DFT results

Compound & Space group & Theory & Result & measured \\
\hline
TeSe & P3221 & hybrid DFT (HSE06) & calculated band gap 1.14 eV & Se0.5Te0.5 (alloy, P3121): optical gap 0.75 eV (approximate, nominal composition, optical absorption) \\
Ca2N & R-3m & r²SCAN+rVV10, from the Fermi surface & mean plasma frequency 2.82 eV & plasma energy 2.78 eV (Drude-Lorentz fit to reflectivity) \\
Be3NbTi3Si3 & Amm2 & a learned potential, on a structure that the potential relaxed and DFT didn't & volume by a learned potential, on a structure that it relaxed and DFT didn't 13.15 Å³ per atom; formation energy by a learned potential, on a structure that it relaxed and DFT didn't -0.507 eV per atom; energy above rivals by a learned potential, on a structure that it relaxed and DFT didn't 52 meV per atom & - \\
MoO3 & P31m & DFT (r2SCAN) & static dielectric constant 15.9 & MoO3 (Pnma): static permittivity 35 (298 K) \\
NaOH & Cm & DFT (r2SCAN) & hydrostatic piezoelectric coefficient 11.5 pC/N; largest piezoelectric shear coefficient 25.8 pC/N; largest coupling of a shear thickness vibration 15.5 % & - \\
Sn2La3Na3Se8 & R3m & r²SCAN, averaged at 300 K & mean hole mass 0.21 mₑ & - \\
GaZnZr & P4/nmm & DFT (r2SCAN) & formation energy -0.52 eV/atom & - \\
TiTl2O3 & Pnma & r²SCAN+rVV10 & density 7.50 g/cm³; energy above competing phases -33 meV/atom; cohesive energy 5.12 eV/atom & - \\
SnCo3MnV & C2/m & DFT (r2SCAN) & density 8.62 g/cm³; energy above competing phases 12 meV/atom; cohesive energy 4.37 eV/atom; states at Fermi level 0.27 per eV per atom & - \\
Al2Y & Fd-3m & DFT (r2SCAN) & mean absorption of a small sphere in water from 700 to 1350 nm 4.0 μm² per μm³; mean absorption of a small sphere in water from 400 to 700 nm 12.7 μm² per μm³ & - \\
liberite (BeLi2SiO4) & - & DFT (r2SCAN) & density 2.72 g/cm³; energy above competing phases -36 meV/atom; cohesive energy 5.70 eV/atom & density 2.69 g/cm³ (liberite, measured specific gravity) \\
SnRh2Lu & I4/mmm & DFT (PBEsol) & magnetic moment 0.00 μB/atom & - \\